Calculated properties

CsFe2Bi2 in I4/mmm was studied in optB88-vdW, where its total magnetic moment per atom equals 0.89 μB per atom.

In2GeSTe2 in P3m1 was studied in r²SCAN, where its cell parameter a equals 4.157 angstrom, its unit-cell parameter c equals 10.97 angstrom, its density ρ equals 5.961 g/cc and its nearest-neighbor distance averaged over all atoms equals 2.878 angstrom.

Within HISS, Ti2Cu3 in I4/mmm (sheared by +1.5% between the [001] and [100] axes) is found to have a N(E) within ~0.2 eV of E_F of 0.374 states/eV per atom, a DOS spin polarization near E_F of -10.15 % and a max. atomic spin moment m_s of 0.796 μB.

Within N12, Sc6AlN7 in I4/mmm is found to have a N(E) within ~0.4 eV of E_F of 0.035 states/eV per atom.

Ga4Al2As3Bi3 in P3m1 was studied in optPBE-vdW, where its volume equals 28.7 Å^3/atom.

TiFe6Ge4Si2 in P6/mmm was studied in r²SCAN (remark: doubtful: this method may have relaxed the cell to another structure than the given one), where its N(E) within ~0.4 eV of E_F equals 0.541 states/eV per atom and its max. atomic spin moment m_s equals 2.333 μB.

Within GFN1-xTB (tight binding), In2Ga3Al3As8 in P3m1 (P3m1 order with 40% unlike pairs) is found to have a volume of 23.5 Å^3/atom.

GaSH in Amm2 (on the lattice of GaSF) was studied in HSE06+BSE, where its lowest direct exciton binding energy equals 0.718 eV, its first bright exciton energy E_X equals 3.303 eV and its n_BSE(589 nm) equals 2.353.

Ti4SnN2 in Cmcm was studied in GGA-PBEsol, where its volume equals 13.0 Å^3/atom.

Fr2PdH4 in I4/mmm was studied in GGA-PBEsol, where its electron effective mass equals 0.55 m_0.

Sc5HfN6 in C2/m (under uniaxial strain of -1% in the [100] direction) was studied in GGA-PBEsol, where its calculated electronic band gap equals 0.00 eV.

Within MVS, Al3In3P2N3Sb in Pmm2 (+1% biaxial strain parallel to (100), zero out-of-plane strain) is found to have a calculated electronic band gap of 0.00 eV.

Within GFN1-xTB (tight binding), ordered InP0.5As0.5 in P-4m2 is found to have a volume of 27.2 Å^3/atom.

CdHg2S2Se in Cmc2_1 was studied in r²SCAN, where its volume equals 27.1 Å^3/atom.

SrAg2Se2 in C2/c was studied in r²SCAN, where its electron effective mass equals 0.21 m_0.

rhombohedral Sb2Te3 in R-3m (sheared by +3.6% between the [11-20] and [1-100] axes) was studied in GW (G0W0 from HSE06), where its calculated E_g^dir equals 0.244 eV.

As measured, CdTe (cubic ZnS type, F-43m) has a bulk modulus of 42 GPa (mean cation polyhedral modulus, equals crystal's by symmetry). CdTe in P6422 was studied in GGA-PBEsol, where its incompressibility equals 47 GPa.

VFe4AlSi2 in R3m (-1.6% uniaxial strain along [0001]) was studied in GGA-PBEsol, where its N(E) within ~0.4 eV of E_F equals 0.500 states/eV per atom, its strain energy per atom equals 3.332 meV/atom and its stress along the uniaxial loading direction (positive for tension) equals -6.301 GPa.

Within HSE, MgCdHg4P4 in C2/m is found to have a N(E) within ~0.2 eV of E_F of 0.097 states/eV per atom.

Within HSE06+D3(BJ), C12H8Br2AgN4 in P-1 (constrained to the C12H8Br2CuN4 lattice) (remark: doubtful: a missing or small moment may come from starting with too little spin, or none) is found to have a calculated electronic band gap of 0.00 eV.

HfTiNbSn in P4mm was studied in HSE12, where its θ_D from elastic constants equals 315.5 K.

ZnGa3 in Cmmm was studied in AM05, where its N(E) within ~0.2 eV of E_F equals 0.327 states/eV per atom and its mean Fermi velocity ⟨v_F⟩ equals 12.84 10⁵ m/s.

In experiments on CaSc2O4 (Pnma), the volume is 11.80 Å³/atom (diffraction). CaSc2O4 in Pnma was studied in PET-MAD-S 1.6 (machine-learned potential), where its volume equals 11.7 Å^3/atom.

ordered Ta0.5Nb0.5Co2 in P-6m2 was studied in MACE-MPA-0 (machine-learned potential), where its volume equals 12.8 Å^3/atom.

CoAl4Ni2Cu in P4mm was studied in HSE, where its volume equals 12.1 Å^3/atom.

Ga2AlAs2P in P3m1 was studied in GGA-PBEsol, where its hole effective mass m_h* harmonically averaged over directions equals 0.180 m_0, its Hill-averaged shear modulus G_H equals 43.65 GPa, its VRH Young's modulus equals 109.7 GPa, its elastic tensor component C11 equals 139.3 GPa and its elastic tensor component C12 equals 49.45 GPa.

Within PET-OMAD-S (machine-learned potential), BeSnGe2P4 in I-4 is found to have a lowest optical phonon frequency at Γ (imaginary shown as negative) of 40.48 cm-1.

Within GGA-PBEsol, MgTaCo4Ga2 in P4/mmm (under uniaxial strain of +0.75% in the [110] direction) is found to have a N(E) within ~0.2 eV of E_F of 0.637 states/eV per atom, a DOS spin polarization near E_F of 41.99 %, a max. atomic spin moment m_s of 0.294 μB, a strain energy per atom of 0.121 meV/atom and a stress along the uniaxial loading direction (positive for tension) of 0.596 GPa.

Experiment gives unstrained Nb3In (Pm-3n) a band gap of 0 eV (a metal, no gap). Nb3In in Pm-3n (-1% biaxial strain in the (001) plane) was studied in HSE, where its calculated electronic band gap equals 0.00 eV.

Ti2CoAl3 in R-3m was studied in HSE, where its calculated electronic band gap equals 0.00 eV.

Within r2SCAN-L, CrPd3Au in C2/c (spins alternating (001) planes) is found to have a N(E) within ~0.2 eV of E_F of 0.875 states/eV per atom and a max. atomic spin moment m_s of 3.327 μB.

Within HSE12s, μ-phase Ta7Ni6 is found to have a calculated electronic band gap of 0.00 eV.